{"formula": "SrCaAsI", "sg": "Pmm2", "case": "+1% biaxial strain in the (001) plane, other dimensions held", "xc": "DFT (r2SCAN)", "average electron effective mass [m_0]": 0.31}
{"formula": "ordered Ta₀.₂₅Nb₀.₇₅C", "sg": "C2/m, #12", "xc": "revTPSS", "electronic DOS in a window of about ±0.2 eV centered on the Fermi energy [states/eV per atom]": 0.359}
{"formula": "15R-ZnS", "lab value": "volume 19.85 Å³/atom (15-layer polytype, diffraction)", "xc": "DFT (PBEsol)", "average volume per atom [Å^3/atom]": 19.2}
{"formula": "SnZnO₃", "sg": "C2/m, #12", "case": "-2% [010] uniaxial strain", "xc": "DFT (PBEsol)", "average volume per atom [Å^3/atom]": 12.2}
{"formula": "ordered Si₂.₅Ge₀.₅N₄", "sg": "Pm, #6", "case": "-3% isotropic strain within the (001) plane", "xc": "DFT (PBE)", "E_strain [meV per atom]": 28.08, "⟨σ_∥⟩ (tension positive) [GPa]": -13.99}
{"formula": "Ag₂RbSbTe₄", "sg": "I4̄2m, #121", "xc": "DFT (PBEsol)", "calculated band-gap energy [eV]": 0.00}
{"formula": "GeWO₅", "sg": "Pmma, #51", "xc": "DFT (PBE)", "density [g/cm3]": 7.168, "average nearest-neighbor distance [Å]": 1.898, "lattice parameter along the a axis [Å]": 6.765, "b-axis length [Å]": 3.731, "c [Å]": 6.177, "mean bond length between the Ge site and its 6 nearest neighbours [Å]": 1.912}
{"formula": "InTh₂H₄", "sg": "I4/mcm, #140", "case": "in the unit cell of Th₂AlH₄", "xc": "MACE-MPA-0 (machine-learned potential)", "incompressibility [GPa]": 121}